We ran HSE on TlBiS2 [P63/mmc] and found that its theoretical smallest valence-to-conduction band separation at the same k-point is 1.08 eV. Experimentally, TlBiS2 (R-3m) has a band gap of 0.4 eV.
We ran r2SCAN+rVV10 on the lithium gold sulfide Li<sub>3</sub>AuS<sub>2</sub> [No. 72] and found that its theoretical smallest valence-to-conduction band separation at the same k-point is 2.27 eV.
We ran HSE on Ba2NF [R-3m] and found that its theoretical smallest valence-to-conduction band separation at the same k-point is 1.91 eV.
We ran HSE06+D3 on BeMoSe2S [P3m1] and found that its theoretical smallest valence-to-conduction band separation at the same k-point is 1.86 eV, its D<sub>calc</sub> is 5.66 g/cm3 and its E<sub>compound</sub> − E<sub>competing</sub> phases is 125 meV per atom.
We ran HSE on ordered Hf<sub>0.5</sub>Zr<sub>0.5</sub>OSe [No. 4] and found that its theoretical smallest valence-to-conduction band separation at the same k-point is 3.71 eV.
When InBF4 [Pbcn] is calculated with r2SCAN+rVV10, the theoretical smallest valence-to-conduction band separation at the same k-point is 4.74 eV.
We ran r²SCAN on SrAlHO2 [Ima2] and found that its theoretical smallest valence-to-conduction band separation at the same k-point is 3.47 eV.
We ran r²SCAN on lithium cadmium borate [No. 174] and found that its theoretical smallest valence-to-conduction band separation at the same k-point is 3.05 eV.
When GeInS<sub>3</sub> [No. 148] is calculated with HSE, the theoretical smallest valence-to-conduction band separation at the same k-point is 2.71 eV.
We ran HSE on cadmium titanium oxide [No. 62] and found that its theoretical smallest valence-to-conduction band separation at the same k-point is 3.73 eV. Experimentally, it has a band gap of 2.8 eV (powder, diffuse reflectance).
We ran HSE on perovskite barium tin oxide and found that its theoretical smallest valence-to-conduction band separation at the same k-point is 3.08 eV. In the lab, it shows a smallest direct gap of 3.1 eV (cubic perovskite, single crystal, optical transmission).
When vacancy-ordered double perovskite cesium zirconium bromide [No. 225] is calculated with HSE, the theoretical smallest valence-to-conduction band separation at the same k-point is 3.88 eV. Experimentally, Cs2ZrBr6 (Fm-3m) has an optical gap of 3.76 eV (nanostructure, UV-visible absorption onset).